DFT-r2SCAN run on HfZrTi2Si8 [Amm2], -2% biaxial strain in the (001) plane finished: cell volume per atom = 15 Å³ per atom
DFT-HSE06 run on trigonal MoWSeTe3 [P3m1], (0001) biaxial strain, ε = -0.8% finished: calculated minimum direct band gap = 1.196 eV
SevenNet-0 (machine-learned potential) run on orthorhombic NbHf3O8 [Amm2] finished: frequency of the lowest Γ-point optical mode (negative values denote imaginary frequencies) = 57.00 1/cm
DFT-PBE run on rhombohedral Sn2SSe [R-3m], (11-20) biaxial strain, ε = -1% finished: cell volume per atom = 27 Å³ per atom
DFT-PBEsol run on orthorhombic Nb6W [Fmmm], +1.2% uniaxial strain parallel to [100] finished: density of states within about 0.2 eV of the Fermi energy = 1.169 states/eV per atom, total energy per atom referenced to zero strain = 1.133 meV atom⁻¹, uniaxial stress (+ tensile, − compressive) = 2.350 GPa
DFT-PBEsol run on tetragonal NiRu5Ta2Ti2 [P4mm] finished: magnetic moment = 0.1 μB/atom
DFT-PBEsol run on GaAlN2 [P3m1] finished: unit cell dimension a = 3.146 Å, cell parameter along the c axis = 5.097 Å, ρ = 4.739 g/cm^3, average distance from each atom to its closest neighbor = 1.909 Å
HSE06@PBE run on WMoO6 [Amm2] finished: calculated VBM–CBM gap = 2.9 eV
DFT-PBE run on Sc2Si3N4O3 [P-421m] (remark: without LO-TO splitting) finished: highest optical phonon frequency at Γ = 1059 1/cm
PET-OMAD-S (machine-learned potential) run on GeTe, sheet (remark: without LO-TO splitting) finished: highest optical phonon frequency at Γ = 184 1/cm
PET-OMat-S (machine-learned potential) run on rhombohedral InScN2 [R-3m], (11-20) biaxial strain, ε = +2% finished: frequency of the lowest Γ-point optical mode (negative values denote imaginary frequencies) = 108.4 1/cm
GFN1-xTB (tight binding) run on InN (indium nitride), -0.5% uniaxial strain parallel to [0001] finished: total energy per atom referenced to zero strain = 0.136 meV atom⁻¹, uniaxial stress (+ tensile, − compressive) = -0.510 GPa
DFT-PBEsol run on lonsdaleite-type tin, (11-20) biaxial strain, ε = -3% (remark: without LO-TO splitting) finished: highest optical phonon frequency at Γ = 193 1/cm; vs observed: Sn (β-Sn, I41/amd): highest zone-centre phonon 126.6 cm⁻¹ (Γ5 mode, zero-pressure value of fit to pressure data, Raman spectroscopy)
PBE+D3(BJ) run on hexagonal CrMoS4 [P-6m2], (0001) biaxial strain, ε = -1.2% finished: perpendicular strain ε⊥ along the (0001) normal = 0.454 %
DFT-PBEsol run on hexagonal Al3Hf2C4 [P6_3/mmc] finished: formation energy from the elements = -0.5 eV/atom
PBE+SOC run on cubic GaIn3P4 [P-43m] finished: calculated minimum direct band gap = 0.725 eV; vs observed: In0.75Ga0.25P (P63mc): band gap 1.6 eV (nanostructure, 10 K, photoluminescence assigned to band-to-band emission)
PET-OMat-S+D3(BJ) (machine-learned potential) run on Cu4SiCS6 [C2] finished: formation energy from the elements = -0.2 eV/atom
DFT (LDA) run on LiBiBr4, sheet, +1% biaxial strain in its plane finished: VBM depth below vacuum = 7.4 eV
SevenNet-l3i5 (machine-learned potential) run on orthorhombic Cr2LaB6 [Immm] finished: frequency of the lowest Γ-point optical mode (negative values denote imaginary frequencies) = 142.5 1/cm
PBE+D3(BJ) run on hexagonal TaSe2 (tantalum diselenide) [P6_3/mmc] finished: out-of-plane (c-axis) ρλ product = 88.46 10⁻¹⁶ Ω m²
DFT-PBEsol run on monoclinic ZnV2O6 (zinc metavanadate) [C2], +1.5% axial strain along [001] at fixed cross-section finished: average electron effective mass = 3.15 m0
RPBE run on orthorhombic Ta2O5 (tantalum pentoxide) [Pmmn] finished: calculated minimum direct band gap = 2.833 eV; vs observed: Ta2O5 (Amm2): band gap 4.0 eV (powder, diffuse reflectance)
optB88-vdW run on cubic lead hafnate finished: calculated VBM–CBM gap = 2.5 eV; vs observed: PbHfO3 (perovskite, Pbam): band gap 3.4 eV (optical measurement)
rSCAN run on Pb2RuSnO6 [P4/mmm] (remark: doubtful: it includes the strain energy of another functional's geometry) finished: formation energy from the elements = -1.3 eV/atom